PdK2C2 (P-3m1), neutral native potassium interstitial, 30-atom host supercell by PBEsol -> calculated width of the largest electronic gap close to EF 1.439 eV, calculated occupied-unoccupied gap 0.000 eV; vs experiment: PdK2C2 (P-3m1): optical gap = 2.55 eV (at the absorption edge's inflection point, at an unstated temperature, by diffuse reflectance, on a powder)
Mo4SSe4Te3 (Pm), antimony dopant on a tellurium site (site 3 of 3), sublattice concentration 1/6 by r2SCAN -> calculated width of the largest electronic gap close to EF 0.506 eV, calculated occupied-unoccupied gap 0.000 eV
AlBN2 (Cm), S substituting for N (site 5 of 6), 1 in 18 by LDA -> calculated width of the largest electronic gap close to EF 1.103 eV, calculated occupied-unoccupied gap 0.000 eV
4H-ZnS, gold dopant on a zinc site (site 1 of 2), 6.25% Au-doped by PBE -> calculated width of the largest electronic gap close to EF 1.679 eV, calculated occupied-unoccupied gap 0.000 eV; vs experiment: undoped ZnS (4H, P63mc): band gap = 3.85 eV
GeBi2Te4 (R3m), arsenic dopant on a tellurium site (next to 6 Bi), 6.25% As-doped by r²SCAN+rVV10 -> calculated width of the largest electronic gap close to EF 0.430 eV, calculated occupied-unoccupied gap 0.000 eV; vs experiment: undoped GeBi2Te4 (alloy, R-3m): band gap = 0.18 eV (10 K, photon-energy-dependent ARPES)
PtZrHfS6, two-dimensional crystal by HSE06@PBE -> calculated width of the largest electronic gap close to EF 2.194 eV, calculated occupied-unoccupied gap 2.194 eV
Ga3P2As (I-4m2) by PBE -> calculated width of the largest electronic gap close to EF 1.408 eV, calculated occupied-unoccupied gap 1.408 eV
B3As2Sb (Imm2), germanium dopant on an arsenic site, sublattice concentration 1/10 by PBE (remark: doubtful: the k-points may have missed a band edge, or a crossing of bands) -> calculated width of the largest electronic gap close to EF 0.890 eV, calculated occupied-unoccupied gap 0.000 eV